First-principles data

r²SCAN run on Cr₂AlO₆ (P4₂/mnm) finished: bulk elastic modulus = 239 GPa
r²SCAN run on TaHfSi (I4/mmm), (112) facet finished: electron work function = 4.4 eV
HSE run on HgAg₂SiSeS₃ (Cm) finished: calculated bandgap = 1.4 eV
HSE run on Gd₂Ge₂O₇ (Fd3̄m) finished: calculated smallest valence-to-conduction band separation at the same k-point = 5.02 eV
r²SCAN run on Al₃Ca (P6₃/mmc) finished: density = 2.39 g/cm3, cohesive energy (E_coh) = 3.41 eV atom⁻¹, total DOS at the Fermi energy = 0.496 per eV per atom
HSE run on AgY₅Lu₆O₁₈ (P1̄) finished: calculated bandgap = 2.0 eV
r²SCAN run on SnCo₄Mn (F4̄3m) finished: maximum local moment m_max = 3.86 μ_B, net magnetization = 1.66 T, modulus of the electron spin polarization P(EF) = 60 %, magnetic energy difference ΔE = E_other − EFM (lowest-energy other order) = 95.2 meV per magnetic atom
r2SCAN+rVV10 run on TiCu₂RaS₄ (Ama2) finished: formation energy per atom = -1.4 eV atom⁻¹
GGA-PBEsol run on Ni₂₀Mo₃B₆ (Fm3̄m) finished: volume = 10 Å^3/atom
r²SCAN run on PdSn (Pnma) finished: magnetic moment per atom = 0.0 μB per atom
r²SCAN run on CoRuPd (R-3m), (0001) surface (remark: on (0001), next to Pd) finished: energy barrier for dissociating gaseous H₂O on the surface (r²SCAN) = 0.94 eV, H₂O dissociation barrier relative to the adsorbed molecule at the r2SCAN level = 1.47 eV, transition-state (TS) energy for H₂O splitting at the r2SCAN level = 0.94 eV, H₂O dissociated-state energy with the fragments next to each other (r2SCAN meta-GGA) = 0.43 eV
G0W0 from r2SCAN run on PbO (Cmcm), start: r²SCAN finished: minimum direct G0W0 band gap (r2SCAN starting point) = 3.25 eV, r2SCAN-based G0W0 direct–fundamental gap difference = 0.02 eV; vs measured: PbO (P4/nmm): smallest direct gap = 2.84 eV (300 K, optical absorption)
r²SCAN run on MoRh2 (Cmcm) finished: bulk elastic modulus = 293 GPa
r²SCAN run on Mo₃TaIr₂N₃ (P6₃mc) finished: density = 13.98 g/cm3, energy above the convex hull of competing phases = 194 meV atom⁻¹, cohesive energy (E_coh) = 6.43 eV atom⁻¹, total DOS at the Fermi energy = 0.50 per eV per atom
HSE run on ZnBiO₃ (R3) finished: calculated smallest valence-to-conduction band separation at the same k-point = 2.46 eV, density = 8.33 g/cm3, energy above the convex hull of competing phases = 89 meV atom⁻¹
r²SCAN run on SnTi₄Sb₃ (P6₃/mmc) (remark: the magnetic order is undecided) finished: maximum local moment m_max = 0.22 μ_B, net magnetization = 0.00 T, modulus of the electron spin polarization P(EF) = 0.00 %, magnetic energy difference ΔE = E_other − EFM (lowest-energy other order) = -1 meV per magnetic atom
r²SCAN run on BaTiN2 (Cmce), (010) surface (remark: on (010), with the saddle 0.04 eV below the gas) finished: energy barrier for dissociating gaseous H₂ on the surface (r²SCAN) = 0 eV
r²SCAN run on Co3Ir (Amm2) finished: volume = 12 Å^3/atom
r²SCAN run on Ta₇Sb (Im3̄m) finished: volume = 18 Å^3/atom
r²SCAN run on Cd₂MgO₃ (Cmc2₁) finished: volume = 15 Å^3/atom
r2SCAN+U run on LiCrSiO4 (Pnma), neutral O vacancy, O-rich finished: energy of formation = 5.9 eV
r²SCAN run on RhNiMg₂ (Fm3̄m) finished: volume = 14 Å^3/atom
r²SCAN run on CrNiO₄ (Cmcm), (011) facet finished: ionization energy = 7.3 eV
r²SCAN run on Ba7I2F12 (P-6), (10-10) surface, another cut finished: surface energy γ = 0.4 J/m²
r2SCAN+rVV10 run on Bi₄Ag₅Se₄S₅ (I4/mmm), (001) facet finished: electron work function = 4.6 eV
HSE06+D3 run on In₃P₃Se₄S₈ (C2) finished: volume = 24 Å^3/atom
r²SCAN run on Zn₂O₂H₂ (Pmn2₁) finished: G-modulus = 31 GPa, modulus of elasticity = 82 GPa
r²SCAN run on InTi₂N (P6₃/mmc), (101̄3) facet finished: surface energy γ = 1.7 J/m²
r2SCAN+rVV10 run on In₁₀MgSe₁₀S₆ (R3̄m) finished: shallow-donor binding energy in the hydrogenic effective-mass approximation = 5.7 meV, hydrogenic donor radius = 79.4 Å, static permittivity εs in the screened Coulomb potential of a point charge = 15.9
r2SCAN+rVV10 run on Bi₈CuNi₈Li₇ (Fm3̄m) finished: bulk elastic modulus = 57 GPa
r²SCAN run on SrLaSnSbO7 (Imma), (011) surface (remark: may be polar) finished: surface energy γ = 1.7 J/m²
r²SCAN run on Li7CuCo8C32O32 (P-43m), (100) surface, no spin finished: surface energy γ = 0.2 J/m²